Computed values

We ran DFT-PBEsol on SrZrO3 (Pnma) (-1% biaxial strain in the (001) plane) and found that its static dielectric constant is 35.2. Measurements on unstrained SrZrO3 (orthorhombic perovskite, Pnma) find a static permittivity of 32 (300 K, parallel-plate capacitance). We ran DFT-HSE06 on ScZr3Ga2 (P-4m2) and found that its calculated band gap is 0.00 eV. We ran DFT-PBEsol on half-Heusler lithium zinc arsenide (F-43m, No. 216) and found that its calculated band gap is 0.68 eV. In the lab, LiZnAs (F-43m) shows a band gap of 1.5 eV (direct). When NaKCsSb (P-3m1, No. 164) ([11-20] axis strained uniaxially by -3%) is calculated with DFT-PBEsol, the lowest optical phonon at the zone centre (negative if imaginary) is 35.38 cm⁻¹. We ran DFT-r2SCAN on B₃Al₄P₃As₄ (R3m, No. 160) and found that its volume is 18.0 Å³/atom. When Mo₄NbW (P-3m1, No. 164) is calculated with DFT-r2SCAN, the density is 11.41 g/cm³, the mean distance to the nearest neighbour is 2.737 Å, the lattice constant a is 4.492 Å, the lattice constant c is 5.499 Å and the mean distance from the W site to its 8 nearest neighbours is 2.751 Å. We ran MACE-MPA-0 (machine-learned potential) on CuNiTe (P4/nmm, No. 129) (remark: without LO-TO splitting) and found that its highest zone-center phonon frequency is 154 cm-1. When β-Cu2HgI4 (I-42m) is calculated with GFN1-xTB (tight binding), the calculated band gap is 2.87 eV. In the lab, Cu2HgI4 (I-42m) shows a band gap of 1.96 eV (film, optical measurement). When LiC₂N₃ (Cmcm, No. 63) is calculated with SOGGA, the mean electronic relative permittivity is 3.067 and the long-wavelength refractive index (mean over directions) is 1.751. When Ga₂In₂AsSb₃ (Pmm2, No. 25) (-2% equibiaxial strain in (100)) is calculated with DFT-r2SCAN, the longest distance from Ga to its first shell of neighbours is 2.659 Å and the strain normal to the (100) plane is 1.569 %. When YSc2InN4 (Pmmm) (+0.75% biaxial strain in the (010) plane) is calculated with DFT-HSE06, the calculated smallest direct gap is 1.784 eV. We ran DFT-HSE06 on Ga₅BN₆ (P3m1, No. 156) and found that its calculated smallest direct gap is 3.320 eV and its hole mass (harmonic mean over directions) is 0.521 m_e. When NiPtCo₄ (P6/mmm, No. 191) (P = 6 GPa) is calculated with DFT-PBEsol, the lowest optical phonon at the zone centre (negative if imaginary) is 52.08 cm⁻¹. When AgZr6Sn (P-6m2) is calculated with DFT-r2SCAN, the calculated band gap is 0.00 eV. We ran r2SCAN+D3(BJ)-ATM on TaInTe₄ (P2/c, No. 13) and found that its volume is 30.9 Å³/atom. When Ga₃BN₃P (P3m1, No. 156) is calculated with DFT-r2SCAN, the lowest optical phonon at the zone centre (negative if imaginary) is 102.8 cm⁻¹. We ran optPBE-vdW on LaRuBN (P4/nmm) and found that its density of states within about 0.2 eV of the Fermi level is 0.454 states/eV per atom. When LaSi₂Al₂ (I4/mmm, No. 139) is calculated with HISS, the density of states within about 0.2 eV of the Fermi level is 0.409 states/eV per atom. We ran SevenNet-l3i5+D3(BJ) (machine-learned potential) on Sc4Se3SCl4 (Fmm2) (remark: without LO-TO splitting) and found that its highest zone-center phonon frequency is 312 cm-1. We ran r2SCAN+SOC on dimolybdenum nitride (Pmmn, No. 59) and found that its formation energy is -0.36 eV/atom. Measurements on Mo2N (phase not stated) find a formation enthalpy of -19.5 kcal/mol, or -0.2819 eV/atom (298 K). When ZnBa₂Te₂F₂ (P-4m2, No. 115) (+2.25% shear deformation between [001] and [100]) is calculated with HISS, the calculated band gap is 2.70 eV. When CdMn₄Nb (F-43m, No. 216) is calculated with DFT-HSE06, the net magnetic moment is 2.19 μB/atom. When SiC (P42/mnm) (-2% uniaxial strain along [100]) is calculated with r2SCAN+D4, the volume is 10.5 Å³/atom. Experimentally, unstrained SiC (R3m) has a volume of 10.33 Å³/atom (diffraction). We ran HSE06+D3(BJ) on antimony selenide bromide (P6₃mc, No. 186) (in the unit cell of SbSeCl) and found that its calculated smallest direct gap is 1.089 eV.